Calculated properties

Crystal; Symmetry; Case; Theory; Remark; Result; measured
tetragonal CaLi2(100); #139; 13.3 Å film; DFT (PBEsol); -; electron work function 2.94 eV; -
beta-MgCl2; #164; -; rVV10; -; ΔEf -2.10 eV atom⁻¹; MgCl2 (R-3m): formation enthalpy -641.7 kJ/mol, or -2.217 eV/atom (298 K, reviewed thermochemical data)
orthorhombic TaNbP2; #44; -; DFT (PBEsol); -; "a-axis lattice constant 3.308 angstrom; b-axis length 3.323 angstrom; length of lattice vector c 11.30 angstrom; crystal density 8.980 g/cm3; average distance from each atom to its closest neighbor 2.514 angstrom; shortest interatomic distance 2.513 angstrom"; -
BaSrO2; P4/mmm; -; PBE0@PBE; -; calculated Eg^dir 4.476 eV; -
monoclinic InGa5Al4Sb10; #6; -; PET-OMAD-S (machine-learned potential); -; volume per atom 29.4 A^3/atom; -
orthorhombic CdInGaO4; #74; -; DFT (PBE); -; ΔEf -1.53 eV atom⁻¹; -
CoPd; R-3m; (10-10) surface, 3.8 Å film; DFT (PBE); -; calculated band gap Eg 0.00 eV; bulk Pd0.5Co0.5 (alloy): band gap 0 eV (metallic, no gap)
monoclinic ZrTi3O8; #6; -; HSE06 hybrid DFT; -; calculated band gap Eg 4.67 eV; -
TiNbCN; P4/mmm; neutral C vacancy, 32-atom cell, from the pure elements; MACE-MPA-0 (machine-learned potential); -; E_form 0.69 eV; -
KSbF6; P42/mcm; -; DFT-LDA; -; volume per atom 15.2 A^3/atom; -
rhombohedral ScGaBiAlO6; #146; -; r2SCAN meta-GGA; -; "harmonic average of the effective mass of holes over crystal directions 1.669 m_0; maximum zone-centre phonon frequency ω_max of the modelled cell 709.0 cm^-1"; -
tetragonal IrNiCuAl3; #99; -; DFT (PBE); -; ΔEf -0.61 eV atom⁻¹; -
tetragonal KSnO3; #99; lead replacing tin, 12.5% Pb; DFT (PBEsol); doubtful; D(E) averaged from about 0.4 eV below to about 0.4 eV above EF 0.740 states/eV per atom; -
orthorhombic PtSi; #62; gold replacing platinum, 1 in 16; PW91; doubtful: it includes the strain energy of another functional's geometry; energy of substitution 1.81 eV; -
monoclinic W2S3Se; #10; sheet, 2 layers; DFT-LDA; -; valence band maximum below the vacuum level 5.13 eV; -
tetragonal Mg2CdPI2Cl; #123; neutral chlorine vacancy, 28-atom cell; DFT (PBE); -; D(E) averaged from about 0.4 eV below to about 0.4 eV above EF 0.073 states/eV per atom; -
NaLiO; F-43m; -; r2SCAN meta-GGA; -; calculated band gap Eg 3.64 eV; -
MgTiO3; -; (0001) film, about 9 Å thick, with Ge for the outermost Ti; HSE06 hybrid DFT; -; CBM depth below vacuum 3.23 eV; -
orthorhombic TiAl2(010); #65; 18.1 Å film; WC; doubtful: it includes the strain energy of another functional's geometry; surface energy σ 1.72 J m⁻²; -
Heusler FeCo2Ge; -; manganese replacing cobalt, 1 in 16; DFT (PBE); -; energy of substitution -0.03 eV; -
akimotoite (MgSiO3); #148; (0001) slab, 13.7 Å film; DFT (PBEsol); -; valence band maximum below the vacuum level 5.15 eV; -
tetragonal Al2PSb; #115; tin replacing antimony, 1 in 8; PBE+D3(BJ); doubtful; "total spin moment per cell 0.218 Bohr magnetons; maximum atom-resolved spin moment 0.066 Bohr magnetons"; -
Y2ScAlO6; P-6m2; (11-20) surface, 3.5 Å film; r2SCAN meta-GGA; doubtful: it includes the strain energy of another functional's geometry; surface energy σ 1.11 J m⁻²; -
rhombohedral NaCrSe2(11-20); #166; 3.8 Å film; DFT (PBE); -; surface energy σ 0.41 J m⁻²; -